HfSnO4 [No. 18] was studied in Boltzmann equation in r²SCAN, where its ratio of coherence conductivity κ_c to total lattice thermal conductivity κ_L at 300 K (BTE with the r2SCAN functional) equals 2.01 %, its anisotropy factor κ_lat(max)/κ_lat(min) at T = 300 K from the BTE with the r2SCAN meta-GGA equals 1.68, its minimum principal component of κ_ph(300 K) from the BTE at the r²SCAN level equals 9.10 W m⁻¹ K⁻¹, its mean ratio of phonon line width to phonon frequency at 300 K (DFT-BTE, r2SCAN) equals 1.11 %, its average lattice thermal conductivity at 300 K from the Boltzmann transport equation with r2SCAN equals 13.00 W m⁻¹ K⁻¹ and its r²SCAN κ_l,avg at T = 300 K and grain size d = 20 nm equals 4.6 W m⁻¹ K⁻¹. Ga3VO7 [R3m] was studied in Boltzmann equation in r²SCAN, where its ratio of coherence conductivity κ_c to total lattice thermal conductivity κ_L at 300 K (BTE with the r2SCAN functional) equals 11.28 %, its anisotropy factor κ_lat(max)/κ_lat(min) at T = 300 K from the BTE with the r2SCAN meta-GGA equals 1.08, its κ_lat along the lowest-conductivity axis (T = 300 K, r²SCAN) equals 3.90 W m⁻¹ K⁻¹, its mean ratio of phonon line width to phonon frequency at 300 K (DFT-BTE, r2SCAN) equals 3.89 % and its average lattice thermal conductivity at 300 K from the Boltzmann transport equation with r2SCAN equals 4.14 W m⁻¹ K⁻¹. Ba3LaAlGeO8 [P21] was studied in Boltzmann equation in r²SCAN, where its ratio of coherence conductivity κ_c to total lattice thermal conductivity κ_L at 300 K (BTE with the r2SCAN functional) equals 43.21 %, its anisotropy factor κ_lat(max)/κ_lat(min) at T = 300 K from the BTE with the r2SCAN meta-GGA equals 1.26, its minimum principal component of κ_ph(300 K) from the BTE at the r²SCAN level equals 0.90 W m⁻¹ K⁻¹, its mode-averaged phonon linewidth normalized by frequency at 300 K with the r2SCAN meta-GGA equals 5.2 % and its average lattice thermal conductivity at 300 K from the Boltzmann transport equation with r2SCAN equals 1.05 W m⁻¹ K⁻¹. Within Boltzmann equation in r²SCAN, Ga2Al4O9 [No. 165] is found to have a ratio of coherence conductivity κ_c to total lattice thermal conductivity κ_L at 300 K (BTE with the r2SCAN functional) of 5.18 %, an anisotropy factor κ_lat(max)/κ_lat(min) at T = 300 K from the BTE with the r2SCAN meta-GGA of 1.20, a minimum principal component of κ_ph(300 K) from the BTE at the r²SCAN level of 14.58 W m⁻¹ K⁻¹, a mode-averaged phonon linewidth normalized by frequency at 300 K with the r2SCAN meta-GGA of 1.1 % and an average lattice thermal conductivity at 300 K (r2SCAN) of 15.56 W m⁻¹ K⁻¹. Within Boltzmann equation in r²SCAN, CaPt3O6 [Immm] is found to have a ratio of coherence conductivity κ_c to total lattice thermal conductivity κ_L at 300 K (BTE with the r2SCAN functional) of 2.76 %, an anisotropy factor κ_lat(max)/κ_lat(min) at T = 300 K from the BTE with the r2SCAN meta-GGA of 1.23, a minimum principal component of κ_ph(300 K) from the BTE at the r²SCAN level of 10.56 W m⁻¹ K⁻¹, a mean ratio of phonon line width to phonon frequency at 300 K (DFT-BTE, r2SCAN) of 1.84 % and an average lattice thermal conductivity at 300 K from the Boltzmann transport equation with r2SCAN of 12.00 W m⁻¹ K⁻¹. chalcopyrite zinc tin nitride [No. 122] was studied in Boltzmann equation in r²SCAN+rVV10, where its ratio of coherence conductivity κ_c to total lattice thermal conductivity κ_L at 300 K (BTE with the r2SCAN functional) equals 0.70 %, its anisotropy factor κ_lat(max)/κ_lat(min) at T = 300 K from the BTE with the r2SCAN meta-GGA equals 1.11, its minimum principal component of κ_ph(300 K) from the BTE at the r²SCAN level equals 49.24 W m⁻¹ K⁻¹, its mean ratio of phonon line width to phonon frequency at 300 K (DFT-BTE, r2SCAN) equals 0.38 % and its average lattice thermal conductivity at 300 K (r2SCAN+rVV10) equals 51.1 W m⁻¹ K⁻¹. Within Boltzmann equation in r²SCAN, Li4Ta3NbO12 [No. 146] is found to have a ratio of coherence conductivity κ_c to total lattice thermal conductivity κ_L at 300 K (BTE with the r2SCAN functional) of 13.11 %, an anisotropy factor κ_lat(max)/κ_lat(min) at T = 300 K from the BTE with the r2SCAN meta-GGA of 1.21, a minimum principal component of κ_ph(300 K) from the BTE at the r²SCAN level of 4.28 W m⁻¹ K⁻¹, a mean ratio of phonon line width to phonon frequency at 300 K (DFT-BTE, r2SCAN) of 2.76 %, an average lattice thermal conductivity at 300 K from the Boltzmann transport equation with r2SCAN of 4.59 W m⁻¹ K⁻¹ and a r²SCAN κ_l,avg at T = 300 K and grain size d = 20 nm of 2.5 W m⁻¹ K⁻¹. Within Boltzmann equation in r²SCAN+rVV10, ZnCo2Se4 [No. 12] is found to have a ratio of coherence conductivity κ_c to total lattice thermal conductivity κ_L at 300 K (BTE with the r2SCAN functional) of 11.00 % and a mean ratio of phonon line width to phonon frequency at 300 K (DFT-BTE, r2SCAN) of 3.70 %. PtSnO4 [No. 13] was studied in Boltzmann equation in r²SCAN, where its ratio of coherence conductivity κ_c to total lattice thermal conductivity κ_L at 300 K (BTE with the r2SCAN functional) equals 0.53 %, its anisotropy factor κ_lat(max)/κ_lat(min) at T = 300 K from the BTE with the r2SCAN meta-GGA equals 1.53, its minimum principal component of κ_ph(300 K) from the BTE at the r²SCAN level equals 28.46 W m⁻¹ K⁻¹, its mean ratio of phonon line width to phonon frequency at 300 K (DFT-BTE, r2SCAN) equals 0.57 % and its average lattice thermal conductivity at 300 K (r2SCAN) equals 34.3 W m⁻¹ K⁻¹. Within Boltzmann equation in r²SCAN, Gd4Al4O11 [No. 6] is found to have a ratio of coherence conductivity κ_c to total lattice thermal conductivity κ_L at 300 K (BTE with the r2SCAN functional) of 9.52 % and a mode-averaged phonon linewidth normalized by frequency at 300 K with the r2SCAN meta-GGA of 2.0 %. Within Boltzmann equation in r²SCAN, TlLa2VMo2O12 [No. 2] is found to have a ratio of coherence conductivity κ_c to total lattice thermal conductivity κ_L at 300 K (BTE with the r2SCAN functional) of 52.29 %, an anisotropy factor κ_lat(max)/κ_lat(min) at T = 300 K from the BTE with the r2SCAN meta-GGA of 1.66, a minimum principal component of κ_ph(300 K) from the BTE at the r²SCAN level of 0.56 W m⁻¹ K⁻¹, a mode-averaged phonon linewidth normalized by frequency at 300 K with the r2SCAN meta-GGA of 4.6 % and an average lattice thermal conductivity at 300 K from the Boltzmann transport equation with r2SCAN of 0.79 W m⁻¹ K⁻¹. Within Boltzmann equation in r²SCAN, K2LiVO4 [No. 12] is found to have a ratio of coherence conductivity κ_c to total lattice thermal conductivity κ_L at 300 K (BTE with the r2SCAN functional) of 33.00 %, an anisotropy factor κ_lat(max)/κ_lat(min) at T = 300 K from the BTE with the r2SCAN meta-GGA of 1.24, a minimum principal component of κ_ph(300 K) from the BTE at the r²SCAN level of 1.07 W m⁻¹ K⁻¹, a mean ratio of phonon line width to phonon frequency at 300 K (DFT-BTE, r2SCAN) of 5.50 % and an average lattice thermal conductivity at 300 K (r2SCAN) of 1.16 W m⁻¹ K⁻¹. Within Boltzmann equation in r²SCAN+rVV10, Cd2AsI [No. 26] is found to have a ratio of coherence conductivity κ_c to total lattice thermal conductivity κ_L at 300 K (BTE with the r2SCAN functional) of 12.08 %, an anisotropy factor κ_lat(max)/κ_lat(min) at T = 300 K from the BTE with the r2SCAN meta-GGA of 1.60, a minimum principal component of κ_ph(300 K) from the BTE at the r²SCAN level of 0.58 W m⁻¹ K⁻¹, a mean ratio of phonon line width to phonon frequency at 300 K (DFT-BTE, r2SCAN) of 5.61 % and an average lattice thermal conductivity at 300 K (r2SCAN+rVV10) of 0.76 W m⁻¹ K⁻¹. Within Boltzmann equation in r²SCAN+rVV10, 2H-tungsten disulfide is found to have a ratio of coherence conductivity κ_c to total lattice thermal conductivity κ_L at 300 K (BTE with the r2SCAN functional) of 0.00 %, an anisotropy factor κ_lat(max)/κ_lat(min) at T = 300 K from the BTE with the r2SCAN meta-GGA of 51.88, a minimum principal component of κ_ph(300 K) from the BTE at the r²SCAN level of 3.88 W m⁻¹ K⁻¹, a mean ratio of phonon line width to phonon frequency at 300 K (DFT-BTE, r2SCAN) of 0.10 % and an average lattice thermal conductivity at 300 K (r2SCAN+rVV10) of 135.4 W m⁻¹ K⁻¹. Experiment gives WS2 (P63/mmc) a thermal conductivity of 53 W/(m K) (bilayer). Within Boltzmann equation in r²SCAN+rVV10, Cd4BeTe5 [No. 82] is found to have a ratio of coherence conductivity κ_c to total lattice thermal conductivity κ_L at 300 K (BTE with the r2SCAN functional) of 2.50 %, an anisotropy factor κ_lat(max)/κ_lat(min) at T = 300 K from the BTE with the r2SCAN meta-GGA of 1.18, a minimum principal component of κ_ph(300 K) from the BTE at the r²SCAN level of 3.25 W m⁻¹ K⁻¹, a mean ratio of phonon line width to phonon frequency at 300 K (DFT-BTE, r2SCAN) of 1.44 % and an average lattice thermal conductivity at 300 K from the Boltzmann transport equation with r2SCAN of 3.64 W m⁻¹ K⁻¹. Pt2IrTeSe5 [No. 62] was studied in Boltzmann equation in r²SCAN, where its ratio of coherence conductivity κ_c to total lattice thermal conductivity κ_L at 300 K (BTE with the r2SCAN functional) equals 1.37 %, its mode-averaged phonon linewidth normalized by frequency at 300 K with the r2SCAN meta-GGA equals 0.3 % and its average lattice thermal conductivity at 300 K from the Boltzmann transport equation with r2SCAN equals 19.21 W m⁻¹ K⁻¹. HgAs2 [No. 96] was studied in Boltzmann equation in r²SCAN, where its ratio of coherence conductivity κ_c to total lattice thermal conductivity κ_L at 300 K (BTE with the r2SCAN functional) equals 4.06 %, its anisotropy factor κ_lat(max)/κ_lat(min) at T = 300 K from the BTE with the r2SCAN meta-GGA equals 1.12, its minimum principal component of κ_ph(300 K) from the BTE at the r²SCAN level equals 1.24 W m⁻¹ K⁻¹, its mean ratio of phonon line width to phonon frequency at 300 K (DFT-BTE, r2SCAN) equals 1.52 % and its average lattice thermal conductivity at 300 K from the Boltzmann transport equation with r2SCAN equals 1.29 W m⁻¹ K⁻¹. Within Boltzmann equation in r²SCAN, CoBO3 [No. 15] is found to have a ratio of coherence conductivity κ_c to total lattice thermal conductivity κ_L at 300 K (BTE with the r2SCAN functional) of 0.00 %, a κ_lat along the lowest-conductivity axis (T = 300 K, r²SCAN) of 56.9 W m⁻¹ K⁻¹, a mean ratio of phonon line width to phonon frequency at 300 K (DFT-BTE, r2SCAN) of 0.30 % and an average lattice thermal conductivity at 300 K from the Boltzmann transport equation with r2SCAN of 70.28 W m⁻¹ K⁻¹. Be3CoS4 [P3m1] was studied in Boltzmann equation in r²SCAN, where its ratio of coherence conductivity κ_c to total lattice thermal conductivity κ_L at 300 K (BTE with the r2SCAN functional) equals 0.42 % and its mean ratio of phonon line width to phonon frequency at 300 K (DFT-BTE, r2SCAN) equals 0.45 %. Within Boltzmann equation in r²SCAN, Tm3YO6 [No. 6] is found to have a ratio of coherence conductivity κ_c to total lattice thermal conductivity κ_L at 300 K (BTE with the r2SCAN functional) of 13.00 %, a mean ratio of phonon line width to phonon frequency at 300 K (DFT-BTE, r2SCAN) of 3.00 % and an average lattice thermal conductivity at 300 K (r2SCAN) of 4.3 W m⁻¹ K⁻¹. Within Boltzmann equation in r²SCAN, monoclinic palladium diselenide is found to have a ratio of coherence conductivity κ_c to total lattice thermal conductivity κ_L at 300 K (BTE with the r2SCAN functional) of 0.72 %, an anisotropy factor κ_lat(max)/κ_lat(min) at T = 300 K from the BTE with the r2SCAN meta-GGA of 2.33, a minimum principal component of κ_ph(300 K) from the BTE at the r²SCAN level of 4.92 W m⁻¹ K⁻¹, a mean ratio of phonon line width to phonon frequency at 300 K (DFT-BTE, r2SCAN) of 0.63 % and an average lattice thermal conductivity at 300 K (r2SCAN) of 8.3 W m⁻¹ K⁻¹. In the lab, PdSe2 (Pbca) shows a thermal conductivity of 9.4 W/(m K) (nanostructure, 9.6 nm, in the basal plane, 295 K, suspended thermal bridge).